First-principles data

crystal, space group, case, functional, remark, result, measured
WMo3N2, "Imm2, #44", "(001)-plane biaxial strain: +3%, cell clamped out of plane", PBEsol, -, average DOS within approximately ±0.2 eV of the Fermi level 0.598 states/eV per atom; strain energy Es 48.91 meV per atom; half-trace of the in-plane stress tensor (compression negative) 20.39 GPa, -
1T-tin diselenide, -, -, optB88-vdW, -, average volume per atom 27.4 Å3/atom, volume 25.74 Å³/atom (diffraction)
TiTaSi2, "Pmm2, #25", constrained to the TiMoSi2 lattice, WC, -, average DOS within approximately ±0.2 eV of the Fermi level 0.535 states/eV per atom; mean carrier speed at the Fermi energy 4.846 10⁵ m/s, -
K2CoI4, "P21/m, #11", ε_biax = +1.6% in the (001) plane, PBEsol, doubtful, electron effective mass 2.50 mₑ, -
Ge3N4, P31c, "+2% uniaxial strain along [0001], other dimensions held", PBE, -, average nearest-neighbor distance 1.861 Å; shortest Ge nearest-neighbour distance 1.855 Å; distance from Ge to its farthest first-shell neighbor 1.883 Å, -
Hg2STe, "P3m1, #156", -, PBEsol, doubtful, GH 12.86 GPa; E_Hill 35.39 GPa; elastic modulus C11 64.70 GPa; elastic modulus C12 40.08 GPa; elastic modulus C13 34.20 GPa; elastic modulus C33 82.36 GPa, -
perovskite europium titanate, "Pm-3m, #221", -, PBEsol, -, a-axis length 3.879 Å; volumetric mass density 7.053 g/cm³; average nearest-neighbor distance 2.100 Å; shortest Eu nearest-neighbour distance 2.743 Å; distance from Eu to its farthest first-shell neighbor 2.743 Å, "a = 3.904 Å (cubic perovskite), density 6.952 g/cm³ (perovskite type, X-ray cell volume)"
SbGa2P2As, "Imm2, #44", ε_biax = -1% in the (100) plane, PBE, -, average DOS within approximately ±0.2 eV of the Fermi level 0.164 states/eV per atom; strain energy Es 1.983 meV per atom; half-trace of the in-plane stress tensor (compression negative) -1.244 GPa, -
YGaO3, "R3c, #161", -, PBE, -, computed Eg 3.42 eV, -
RePtSb, "F-43m, #216", constrained to the MnPtSb lattice, PBEsol, -, lowest optical phonon frequency at Γ (imaginary shown as negative) 110.7 cm^-1, -
Nb3Mo2N5, C2/m, -, r²SCAN, -, average DOS within approximately ±0.2 eV of the Fermi level 0.461 states/eV per atom, -
ZrSn3Te8, "R-3m, #166", -, PET-OMAD-S (machine-learned potential), -, average volume per atom 30.7 Å3/atom, -
InNaO, "P-42m, #111", -, SevenNet-l3i5 (machine-learned potential), -, ΔEf -0.77 eV per atom, -
ZnPbO2, "P4mm, #99", -2% strain applied along the [100] axis, LDA, doubtful, directionally averaged hole effective mass (harmonic mean) 0.683 mₑ, -
La2Cr2SiO9, "C2/m, #12", -, r²SCAN, -, total magnetic moment per atom 0.29 μB per atom, -
Zr5S7Se3, P3m1, -, PBE+D3(BJ), -, ΔEf -1.58 eV per atom, -
La2SSe2, "P-6m2, #187", "(10-10)-plane biaxial strain: -1.5%, cell clamped out of plane", LDA, -, strain energy Es 6.015 meV per atom; half-trace of the in-plane stress tensor (compression negative) -1.884 GPa, -
RbAu3S2, C2/m, -1.5% uniaxial strain along [010], PBE, -, computed smallest direct gap 1.425 eV, -
Al3AsSb2, "P3m1, #156", -, PET-OMAD-S (machine-learned potential), -, average volume per atom 27.0 Å3/atom, -
SOD-magnesium oxide, -, -, r²SCAN, -, GH 36.79 GPa; E_Hill 98.84 GPa; E − E_rocksalt 202.1 meV per atom, "MgO (Fm-3m): Young's modulus 310 GPa (ceramic, 298 K); MgO (periclase, Fm-3m): shear modulus 130.8 GPa (298 K)"
2H-silicon carbide, "P63mc, #186", B4-type starting model, LAK, doubtful: it includes the strain energy of another functional's geometry, E − E(P3m1) 3.56 meV per atom, -
Mo4FeCoB4, "P4/m, #83", ε_biax = -1% in the (110) plane, PBE, -, c-axis length 3.151 Å; volumetric mass density 8.742 g/cm³; average nearest-neighbor distance 2.112 Å; shortest Co nearest-neighbour distance 2.271 Å; distance from Co to its farthest first-shell neighbor 2.299 Å; out-of-plane strain ε⊥ for the (110) orientation 0.743 %, -
TiNb2TaSi4, Pmm2, -1% uniaxial strain along [100], PBEsol, -, average DOS within approximately ±0.2 eV of the Fermi level 0.443 states/eV per atom; strain energy Es 0.151 meV per atom; axial stress under uniaxial loading (tensile positive) -0.317 GPa, -
Sr3PbF8, "Pm-3m, #221", -, PBE0@PBE, -, computed smallest direct gap 7.916 eV, -